Simulation summary

Calculations on ordered Cd0.8Zn0.2Se (space group I-4) ((001) in-plane biaxial strain of -3.6%) with HSE06 yield a calculated bandgap of 1.57 eV.
Calculations on Al5Mo (space group P321) with r2SCAN-L yield a calculated bandgap of 0.00 eV.
With HSE06, we obtain for a sheet of InSiTe3 a calculated bandgap of 1.48 eV.
With HSE06, we obtain for ZrY4N5 (space group I4/m) a calculated bandgap of 0.00 eV.
Calculations on Ti3La4O12 (space group R-3) ((0001) in-plane biaxial strain of +0.8%) with HSE06 yield a calculated bandgap of 4.46 eV. Experiment gives unstrained Ti3La4O12 (R-3) a band gap of 3.95 eV (powder, diffuse reflectance onset).
Calculations on CdSe (space group P42/mnm) ((100) in-plane biaxial strain of +3%) with PBE0 yield a calculated bandgap of 1.95 eV. Experimentally, unstrained CdSe (α, P63mc) has a band gap of 1.74 eV (298 K).
Calculations on In3Ag3Y2Gd (space group Amm2) ((001) in-plane biaxial strain of -0.5%) with r²SCAN yield a calculated bandgap of 0.00 eV.
With r²SCAN, we obtain for AlAuW2 (space group I4/mmm) a calculated bandgap of 0.00 eV.
With evGW@r2SCAN, we obtain for 4H-GeC (-1.5% uniaxial strain parallel to [0001]) a calculated bandgap of 3.05 eV.
With HSE06, we obtain for BeMg4Se3Te2 (space group Imm2) a calculated bandgap of 2.80 eV.
Calculations on LaBaO6I (space group P312) with HSE06 yield a calculated bandgap of 3.78 eV.
With optB86b-vdW, we obtain for InZnSr6 (space group Cmmm) a calculated bandgap of 0.00 eV.
Calculations on ordered AlAs0.75Sb0.25 (space group R3m) (+1% uniaxial strain parallel to [0001]) with LDA yield a calculated bandgap of 0.62 eV.
Calculations on Mg3In2O6 (space group R3m) with HSE06 yield a calculated bandgap of 2.93 eV.
Calculations on AlHgBr4 (space group P-1) with HSE06+D3(BJ) yield a calculated bandgap of 3.34 eV.
With HSE06, we obtain for TaPd (space group P4/nmm) (+3% biaxial strain in the (001) plane, other dimensions held) a calculated bandgap of 0.00 eV.